Calculated properties

ordered PtS0.5Se1.5 [Pm, monoclinic]
functional: vdW-DF-cx
remark: doubtful
density of states within about 0.4 eV of the Fermi level: 0.209 states/eV per atom

chalcopyrite MgSiP2 [I-42d]
functional: AM05
computed band gap: 1.21 eV
experiment: band gap = 2.03 eV (chalcopyrite, 298 K, pseudodirect, E perpendicular to c, photoconductivity)

β-TaNO
functional: PBE
remark: doubtful
hole mass (harmonic mean over directions): 1.222 m_e

YTiO3 [P63/mmc, hexagonal]
functional: rSCAN
net moment: 0.10 μB per atom
experiment: YTiO3 (orthorhombic GdFeO3-type perovskite, Pnma): saturation moment per atom = 0.16 μB (single crystal, magnetometry)